{"compound": "monoclinic ordered Hf0.5Ti0.5O2", "space_group": "Pm", "method": "HSE06", "K_0 [GPa]": 230, "observed": "Hf0.5Ti0.5O2 (columbite-type (alpha-PbO2), disordered cations, Pbcn): bulk modulus 147 GPa (ceramic, 300 K, high-pressure x-ray diffraction)"}
{"compound": "orthorhombic Cd2HgZnSeTe3", "space_group": "Pmm2", "method": "PBEsol", "average volume per atom [Å^3/atom]": 31}